Computed values

(010)-oriented GeSiO₄ surface [#65], thickness t = 6.1 Å / DFT-PBEsol / valence band maximum below the vacuum level: 8.00 eV
NaTaO₃ (sodium tantalum oxide) [#161], (11-20) facet, thickness t = 8.2 Å / CHGNet 0.3.0 (machine-learned potential) / surface energy per unit area: 0.97 J m-2
Cs₂O (caesium oxide) [#166] / DFT (LDA) (remark: doubtful: it relaxed to a cell whose proportions differ from the given one's by over 8%) / heat of formation: -1.48 eV/atom [lab value: formation enthalpy -345.9 kJ/mol (298 K, thermochemical tables)]
Fe₃SSe₂ [#156], two-dimensional structure, 1-layer slab / PBE+D3(BJ) (remark: doubtful) / magnetic moment: 0.81 μ_B/atom
(11-20)-oriented wurtzite gallium antimonide surface, thickness t = 8.8 Å / DFT-PBE / valence band maximum below the vacuum level: 4.80 eV [lab value: GaSb (F-43m): ionisation energy 4.76 eV]
HfSi₇C₈ [#6], neutral V_C center (site 7 of 8), 32-atom simulation cell, with respect to the elemental phases / rVV10 (remark: doubtful: it includes the strain energy of another functional's geometry) / formation enthalpy: 1.71 eV
(110)-oriented cubic mercuric telluride surface [#216], thickness t = 11.5 Å / DFT-r2SCAN / conduction band minimum below the vacuum level: 4.45 eV [lab value: HgTe (F-43m): electron affinity 5.5 eV]
Mo₄Se₇Te [#156] / HSE06@PBE / calculated largest gap near EF: 0.997 eV / calculated HOMO-LUMO energy gap ΔEHL: 0.997 eV
Ni2Pd2GeSi3 [Pm] / DFT (LDA) / calculated VBM–CBM gap: 0.00 eV
HfZr2TiSi3Ge [Pm] / DFT-r2SCAN / atomic volume: 17.1 Å³/atom
(010)-oriented CuGaAsCl surface [#9], thickness t = 7.9 Å / DFT-PBE / average distance from each atom to its closest neighbor: 2.311 Å / distance between the top and bottom atomic planes of the slab: 6.798 Å / minimum distance between any two atoms: 2.213 Å
ScAlO₃ (scandium aluminate) [#161], Ge_Al center, site fraction 1/8 / DFT-PBEsol / calculated largest gap near EF: 3.493 eV / calculated HOMO-LUMO energy gap ΔEHL: 0.162 eV
α-iron / optB88-vdW / average DOS within approximately ±0.2 eV of the Fermi level: 0.927 states/eV per atom / mean magnitude of the group velocity on the Fermi surface: 4.239 10⁵ m/s / electron spin polarization in an energy window around EF: 45.03 % / maximum spin magnetic moment on a single atom: 2.111 Bohr magnetons [lab value: ordered moment 2.2 μB (for Fe, polarized neutron diffraction)]
2H-tungsten telluride, two-dimensional structure, 2 monolayers / DFT-PBE / valence band maximum below the vacuum level: 4.64 eV
(11-20)-oriented Al₃P₂As surface [#156], thickness t = 3.9 Å / DFT-PBE / valence band maximum below the vacuum level: 5.91 eV
(001)-oriented BaAg₂SnSe₄ surface [#23], thickness t = 4.3 Å / HSE06@PBE / calculated VBM–CBM gap: 2.50 eV [lab value: bulk BaAg2SnSe4 (I222): band gap 1.42 eV (298 K, diffuse reflectance)]
GaAlN₂ [#156] / DFT-PBEsol / lattice parameter a: 3.149 Å / lattice parameter c: 10.19 Å
Mo₂Se₃Te, two-dimensional structure / PET-OMAD-S (machine-learned potential) / heat of formation: -0.58 eV/atom
AlB₂As₂P [#156], neutral B_P center (site 1 of 2), 48-atom simulation cell / rSCAN / average DOS within approximately ±0.4 eV of the Fermi level: 0.077 states/eV per atom
ThSiS [#139], Ge_Si center, site fraction 1/10 / DFT-PBEsol / ΔE_sub: -0.21 eV
(100)-oriented PrNi₂B₂C surface [#139], thickness t = 7.2 Å / DFT-PBEsol / average distance from each atom to its closest neighbor: 1.834 Å / distance between the top and bottom atomic planes of the slab: 5.541 Å / minimum distance between any two atoms: 1.462 Å
Sc₂Ge₂Te₅ [#164], Sb_Te center (next to 6 Ge), site fraction 1/20 / MACE-MPA-0 (machine-learned potential) (remark: doubtful: it includes the strain energy of another functional's geometry) / ΔE_sub: 0.60 eV
HfZrTaS₆ [#8] / PBE+D3(BJ) / heat of formation: -1.50 eV/atom
FeNiB2 [Amm2], (010) surface, 8.7 Å film / DFT-PBE / average distance from each atom to its closest neighbor: 1.934 Å / distance between the top and bottom atomic planes of the slab: 7.220 Å / minimum distance between any two atoms: 1.732 Å
tetragonal YOCl [P4/nmm], Ba substituting for Y, 1 in 8 / DFT-PBEsol (remark: doubtful: it includes the strain energy of another functional's geometry) / ΔE_sub: 4.48 eV
InGaPSb [P3m1] / DFT-PBE (remark: doubtful) / calculated HOMO-LUMO energy gap ΔEHL: 0.131 eV
In4GaAlAsP5 [Cm] / PET-OMAD-S (machine-learned potential) / polycrystalline longitudinal elastic wave velocity vl: 4.961 km/s / polycrystalline transverse sound velocity: 2.692 km/s / Debye temperature from elastic constants: 309.9 K
ZnTe (zinc telluride), (10-10)-oriented film, t ≈ 7 Å, outermost Te atoms replaced with Se / DFT-HSE06 / calculated VBM–CBM gap: 2.87 eV
(11-20)-oriented BaNa₂S₂ surface [#164], thickness t = 9.1 Å / DFT-PBEsol / calculated minimum direct band gap: 2.488 eV
(010)-oriented Ge₇C surface [#8], thickness t = 9.5 Å / SevenNet-l3i5 (machine-learned potential) / surface energy per unit area: 0.60 J m-2
(11-20)-oriented InGa₂PAs₂ surface [#156], thickness t = 10.3 Å / RPBE (remark: doubtful: it includes the strain energy of another functional's geometry) / surface energy per unit area: 0.36 J m-2
wurtzite aluminum arsenide / PET-MAD-S 1.6 (machine-learned potential) / heat of formation: -0.61 eV/atom [lab value: AlAs (F-43m): formation enthalpy -28 kcal/mol]